{"formula": "cubic PaCoGe", "sg": "F-43m", "xc": "r²SCAN", "average volume per atom [Å³ per atom]": 19}
{"formula": "NaAg3Sc4S8", "sg": "R3m", "xc": "r²SCAN", "ΔH_f [eV per atom]": -1.6}
{"formula": "hexagonal NaAgIn2O4", "sg": "P63/mmc", "xc": "r²SCAN", "magnetization M [Bohr magnetons per atom]": 0.0}
{"formula": "rhombohedral LaZnAsO", "sg": "R-3m", "case": "temperature: 300", "xc": "Boltzmann equation in PET-MAD, on a structure that the potential relaxed and DFT didn't", "mean LTC at 300 K (phonon Boltzmann equation, machine-learned force field) [W/(m·K)]": 5.80, "MLIP-BTE lattice thermal conductivity κ_L in the best-conducting direction at 300 K [W/(m·K)]": 6.88, "smallest eigenvalue of κ_lat (ML potential, phonon BTE, T = 300 K) [W/(m·K)]": 3.64, "κ_L,max/κ_L,min at 300 K (MLIP, BTE)": 1.89, "isotropic average of κ_l at 300 K in the absence of isotopic disorder (MLFF-based Boltzmann transport calculation) [W/(m·K)]": 5.84, "average fractional linewidth Γ/ω at T = 300 K from the phonon BTE with an ML potential [%]": 2.30}
{"formula": "SrS2O6", "sg": "R-3", "xc": "r²SCAN", "modulus of rigidity (G) [GPa]": 16, "Young modulus [GPa]": 44}
{"formula": "orthorhombic IrTe2", "sg": "Pnma", "xc": "r²SCAN, from the Fermi surface", "mean plasma energy ħω_p [eV]": 2.01, "expt.": "IrTe2 (P-3m1): plasma energy 4.84 eV (single crystal, in the basal plane, 300 K, reflectance)"}
{"formula": "triclinic Pb4La4Ti7O24", "sg": "P1", "xc": "r²SCANh", "magnetization M [Bohr magnetons per atom]": 0.0}
{"formula": "hexagonal Rb4Pd", "sg": "P63/m", "xc": "r²SCAN+rVV10", "magnetization M [Bohr magnetons per atom]": 0.0}